Computed values

When the (100) facet of GeSiCSn (space group #25) (film thickness 5.4 Å) is calculated with r²SCAN, the electron work function is 4.6 eV.
When the neutral In vacancy (V<sub>In</sub>) (site 1 of 2) in CaIn<sub>2</sub>PbBr<sub>6</sub> (space group #146) (30-atom cell, μ<sub>i</sub> = μ<sub>i</sub>(pure element)) is calculated with PBEsol, the E<sub>f</sub> is 1.0 eV.
We ran HSE06 on Hg<sub>2</sub>Zn<sub>3</sub>Se<sub>2</sub>Te<sub>3</sub> (space group #160) and found that its unit-cell edge length a is 4.358 angstrom, its c lattice constant is 53.09 angstrom, its mass density is 6.494 g cm⁻³, its mean NN distance is 2.584 angstrom and its shortest interatomic distance is 2.457 angstrom.
We ran PBEsol on a neutral Al interstitial (Al<sub>i</sub>) in GaAl<sub>7</sub>As<sub>4</sub>Sb<sub>4</sub> (space group #146) (32 atoms per supercell) and found that its theoretical gap between the highest occupied and lowest unoccupied levels is 0.000 eV.
We ran PET-OMAD-S (machine-learned potential) on ZrSc<sub>2</sub>Pt<sub>3</sub>Zn<sub>3</sub> (space group #38) and found that its bulk modulus is 132 GPa.
When a film, in (001) orientation, of DySe (dysprosium monoselenide) (approx. thickness 12 Å, Y instead of the outermost Dy) is calculated with r²SCAN (remark: doubtful: the cells may be in different spin or electronic states, so their differences needn't come from the stated change), the net magnetization is 1.1 μB per atom.
When Ca<sub>4</sub>BiTe<sub>2</sub>Br (space group #139) is calculated with PBEsol, the volume per atom is 31 Å3/atom.
When the neutral Cu vacancy (V<sub>Cu</sub>) in SrCu<sub>4</sub>As<sub>2</sub> (space group #136) (28-atom cell, μ<sub>i</sub> = μ<sub>i</sub>(pure element)) is calculated with r2SCAN+SOC (remark: doubtful: it includes the strain energy of another functional's geometry), the E<sub>f</sub> is 0.4 eV.
We ran PET-OMat-S (machine-learned potential) on Ge2BiSbTe6 (space group Cm) and found that its heat of formation is -0.1 eV/atom.
When a neutral Se interstitial (Se<sub>i</sub>) in Hf<sub>3</sub>ZrSe<sub>6</sub>Te<sub>2</sub> (space group #10) (24-atom cell, μ<sub>i</sub> = μ<sub>i</sub>(pure element)) is calculated with rVV10, the E<sub>f</sub> is 1.7 eV.
We ran r²SCAN on the (101) surface of Nb4VRu (space group P4/mmm) (9.0 Å film) and found that its electronic DOS in a window of about ±0.2 eV centered on the Fermi energy is 0.876 states/eV per atom.
When Tl<sub>3</sub>Sb<sub>2</sub>AsTe<sub>6</sub> (space group #12) is calculated with r²SCAN, the volume per atom is 33 Å3/atom.
When Sc<sub>2</sub>O<sub>3</sub> (scandium(III) oxide) (space group #167) is calculated with PBEsol, the volume per atom is 12 Å3/atom. Measurements on Sc2O3 (Ia-3) find a volume of 11.80 Å³/atom (diffraction).
We ran HSE06 on the (100) facet of Nb<sub>6</sub>MoRu (space group #139) (film thickness 11.3 Å) and found that its electronic DOS in a window of about ±0.2 eV centered on the Fermi energy is 0.706 states/eV per atom.
When Mo<sub>4</sub>SeS<sub>2</sub>Te<sub>5</sub> (space group #8) is calculated with rev-vdW-DF2, the heat of formation is -0.4 eV/atom.
When FrLiHgSe<sub>2</sub> (space group #119) is calculated with PBEsol, the unit-cell edge length a is 4.376 angstrom, the c lattice constant is 14.70 angstrom, the mass density is 6.943 g cm⁻³, the mean NN distance is 2.894 angstrom and the shortest interatomic distance is 2.678 angstrom.
We ran r2SCAN+D3(BJ)-ATM on TiMoS<sub>2</sub>SeTe (space group #6) and found that its electronic DOS in a window of about ±0.4 eV centered on the Fermi energy is 0.506 states/eV per atom.
When the neutral Te vacancy (V<sub>Te</sub>) (site 4 of 9) in InSb<sub>5</sub>Te<sub>9</sub> (space group #156) (45 atoms per supercell) is calculated with B3LYP, the theoretical maximum gap around the Fermi energy is 0.615 eV and the theoretical gap between the highest occupied and lowest unoccupied levels is 0.615 eV.
We ran HSE06 on Se substituting for Br in Rb3ScBr6 (space group R-3) (1 in 18) (remark: doubtful) and found that its theoretical maximum gap around the Fermi energy is 1.934 eV.
When La<sub>3</sub>RhIn<sub>3</sub>Si<sub>2</sub> (space group #157) is calculated with TM, the electronic DOS in a window of about ±0.4 eV centered on the Fermi energy is 0.446 states/eV per atom.
When Pd<sub>8</sub>Au<sub>3</sub> (space group #12) is calculated with r²SCAN, the unit-cell edge length a is 8.893 angstrom, the b-axis lattice constant is 3.950 angstrom and the c lattice constant is 10.13 angstrom.
We ran LDA on a sheet of Nb2CSe2 (space group P-3m1) (1 layer) (remark: doubtful: it includes the strain energy of another functional's geometry) and found that its heat of formation is -0.8 eV/atom.
We ran optB88-vdW on the (010) surface of Pd4Cu3In2 (space group C2/m) (8.1 Å film) and found that its electronic DOS in a window of about ±0.2 eV centered on the Fermi energy is 0.397 states/eV per atom.
We ran mBEEF on the neutral Ta vacancy (V<sub>Ta</sub>) in Ti<sub>2</sub>TaNbC<sub>3</sub> (space group #160) (28-atom cell, μ<sub>i</sub> = μ<sub>i</sub>(pure element)) (remark: doubtful: it includes the strain energy of another functional's geometry) and found that its E<sub>f</sub> is 5.7 eV.
When Bi on the Si site (Bi<sub>Si</sub>) in wurtzite-stannite copper zinc silicon selenide (1/4 substitution) is calculated with r2SCAN+rVV10, the substitution energy is 1.6 eV.
When Re2SSeTe2 (space group P-1) is calculated with mBEEF, the theoretical band gap E<sub>g</sub> is 0.8 eV.
When the neutral Pt vacancy (V<sub>Pt</sub>) (next to 5 Mg and 3 Zr) in Mg<sub>2</sub>ZrPt<sub>3</sub> (space group #164) (36-atom cell, μ<sub>i</sub> = μ<sub>i</sub>(pure element)) is calculated with r2SCAN+SOC (remark: doubtful: it includes the strain energy of another functional's geometry), the E<sub>f</sub> is 1.5 eV.
When Rb<sub>4</sub>I<sub>3</sub>BrF<sub>4</sub> (space group #38) is calculated with SevenNet-l3i5 (machine-learned potential), the transverse wave speed c<sub>T</sub> in a polycrystalline solid is 1.120 km/s and the Debye temperature (elastic) is 119.9 K.
When the (010) surface of InGa2AsSb2 (space group Imm2) (12.9 Å film) is calculated with PBEsol, the E<sub>surf</sub> is 0.5 J m⁻².
We ran r²SCAN on a neutral Au-on-In antisite in Ca3Au2AgIn3 (space group P31m) (27-atom cell) (remark: doubtful: the result may have an error that comes from the set-up or the analysis) and found that its mean outward displacement of first-shell atoms from the defect site is 0.018 angstrom.
When a film, in (110) orientation, of LaYRuCu (roughly 7 angstroms thick) is calculated with PBEsol, the electronic DOS in a window of about ±0.2 eV centered on the Fermi energy is 0.711 states/eV per atom.
When the (110) facet of Ta<sub>3</sub>Au (space group #123) (film thickness 4.8 Å) is calculated with HSE06, the electronic DOS in a window of about ±0.2 eV centered on the Fermi energy is 0.626 states/eV per atom.